| Formula | Space group | Case | experimental value | Functional | Remark | Result |
|---|---|---|---|---|---|---|
| tetragonal TaRhZn₂ | P4mm | - | - | PET-OMat-S (machine-learned potential) | - | Hill shear modulus 46.53 GPa; E_Hill 124.4 GPa; stiffness matrix element C11 175.2 GPa; stiffness matrix element C12 97.85 GPa; stiffness matrix element C13 116.3 GPa; stiffness matrix element C33 138.3 GPa |
| trigonal WVS₃Se | P3m1 | - | - | DFT-LDA | doubtful | formation energy from the elements -0.95 eV per atom |
| trigonal GaAl₂N₃ | P3̄m1 | +1% axial strain in the [112̄0] direction | GaAl2N3 (alloy, P63mc): band gap = 4.87 eV (film, optical transmittance and reflectance) | B1WC | - | computed band gap 4.06 eV |
| Mg4Se3O5 | R3 | - | - | HSE06+BSE | - | ground-state direct-exciton binding energy 0.639 eV; excitation energy of the lowest-lying bright excitonic state 2.339 eV |
| orthorhombic Pb₃SeTe₂ | Immm | under biaxial strain of -1% in the (001) plane | - | BEEF-vdW | - | cell volume per atom 34.2 Å^3/atom |
| triclinic ordered P₂Se₀.₅S₀.₅ | P1̄ | - | - | r²SCAN+D3(BJ) | - | density 2.846 g/cm^3; mean nearest-neighbor separation 2.204 Å; lattice parameter along the a axis 5.698 Å; b 6.482 Å; c-axis lattice parameter 7.974 Å; average nearest-neighbor distance around Se (CN = 2) 2.299 Å |
| trigonal ordered GeS₀.₅SeTe₀.₅ | P3m1 | - | - | DFT-LDA | - | formation energy from the elements -0.15 eV per atom |
| trigonal V₂TiSiC₄ | P3m1 | +1.5% axial strain in the [0001] direction | - | MS-PBEl | - | cell volume per atom 11.8 Å^3/atom |
| orthorhombic Al₆P₅As | C222 | - | - | GFN1-xTB (tight binding) | - | wavenumber of the lowest-lying optical phonon at the Brillouin zone centre (negative if imaginary) 93.84 cm^-1 |
| VCu | P4/mmm | on the lattice of VPt | - | r²SCAN | - | mean nearest-neighbor separation 2.683 Å; average distance from the Cu site to its 12 nearest neighbors 2.706 Å |
| B4P2AsSb | Amm2 | - | - | r²SCAN | - | cell volume per atom 13.7 Å^3/atom |
| trigonal ordered MoAs₀.₂₅P₁.₇₅ | P3m1 | - | - | DFT-LDA | doubtful: it includes the strain energy of another functional's geometry | ΔH_mix relative to MoAs₂ (P6̄m2) and MoP₂ (P6̄m2) 7.959 meV per atom |
| tetragonal AuAg₂Zn | I4̄m2 | in the AuCu₂Zn lattice | - | r²SCAN | - | computed band gap 0.00 eV |
| rhombohedral YOI | R3̄m | - | - | PBEsol+D3(BJ) | - | cell volume per atom 21.8 Å^3/atom |
| InGa2NAs2 | Cm | - | - | PET-OMAD-S (machine-learned potential) | - | Hill shear modulus 39.44 GPa; E_Hill 101.5 GPa; Poisson's ratio (Hill) 0.287; hardness (Vickers, empirical estimate) 5.956 GPa; vL (polycrystal) 4.745 km/s; polycrystalline transverse sound velocity 2.592 km/s |
| Na2AuCoO4 | Cm | +1.5% biaxial strain in the (100) plane | - | GGA-PBEsol | doubtful: it relaxed to a cell whose proportions differ from the given one's by over 8% | highest zone-center phonon frequency of the computed cell 657.8 cm^-1; highest spin moment of any atom 1.457 μ_B; E_strain 1.792 meV per atom; average in-plane stress (tensile positive) 1.323 GPa |
| rhombohedral K₂PbSnCl₆ | R3 | - | - | GGA-PBEsol | - | elastic Debye temperature θD 137.6 K |
| trigonal Ga₃AsSb₂ | P3m1 | in the Al₃AsSb₂ lattice | - | BLYP | - | electronic DOS in a window of about ±0.2 eV centered on the Fermi energy 0.055 states/eV per atom |
| Cd3AsBr2Cl | Pm | - | - | r²SCAN | without LO-TO splitting | highest Γ-point phonon frequency 247 cm^-1 |
| monoclinic ordered CdSiP₀.₅As₁.₅ | C2 | - | - | r²SCAN | - | formation energy from the elements -0.23 eV per atom |
| B2 ScIr | Pm3̄m | - | - | GGA-PBEsol | - | vL (polycrystal) 4.615 km/s; polycrystalline transverse sound velocity 2.142 km/s; elastic Debye temperature θD 283.5 K |
| hexagonal Zn₂CoSn | P6₃/mmc | - | - | GGA-PBEsol | without LO-TO splitting | highest Γ-point phonon frequency 266 cm^-1 |
| trigonal WZrS₂Se₂ | P3m1 | under biaxial strain of +1.6% in the (0001) plane | - | GFN1-xTB (tight binding) | doubtful: it relaxed to a cell whose proportions differ from the given one's by over 8%; without LO-TO splitting | highest Γ-point phonon frequency 364 cm^-1 |
| rhombohedral ScPt₂Ga₄ | R3̄m | - | - | DFT-LDA | - | electronic DOS in a window of about ±0.2 eV centered on the Fermi energy 0.242 states/eV per atom |
| CaAl2C2 | P-3m1 | - | - | PBE0 | - | computed minimum vertical band gap 3.491 eV |
| orthorhombic Al₂Ga₄PAs₅ | Pmm2 | - | - | PET-MAD-S 1.6 (machine-learned potential) | - | cell volume per atom 22.4 Å^3/atom |
| orthorhombic ordered Sr₀.₅Ca₀.₅SnO₃ | Amm2 | - | - | MACE-MPA-0 (machine-learned potential) | - | cell volume per atom 13.2 Å^3/atom |
| tetragonal SrBe₂As₂ | I4/mmm | - | - | GGA-PBEsol | - | stiffness matrix element C33 116.8 GPa; stiffness matrix element C44 20.70 GPa; Poisson's ratio (Hill) 0.286; vL (polycrystal) 4.847 km/s; polycrystalline transverse sound velocity 2.655 km/s; elastic Debye temperature θD 336.1 K |
| tetragonal VPdGa₂ | P4/mmm | in the VNiGa₂ lattice | - | r²SCAN | - | mean nearest-neighbor separation 2.586 Å; average distance from the Pd site to its 12 nearest neighbors 2.628 Å |
| rhombohedral Ir₃Cu | R3̄m | - | - | r²SCAN | - | elastic Debye temperature θD 404.3 K |
| trigonal In₂GeSTe₂ | P3m1 | - | - | HSE | - | formation energy from the elements -0.24 eV per atom |
| trigonal ZrMoN | P31m | - | - | HSE | - | electronic DOS in a window of about ±0.2 eV centered on the Fermi energy 0.275 states/eV per atom |